Calculated properties

## alpha-As2Se3, -3% uniaxial strain parallel to [001]
rVV10 results
volume: 26.6 Å³/atom
expt.: unstrained As2Se3 (P21/c): volume 25.93 Å³/atom (diffraction)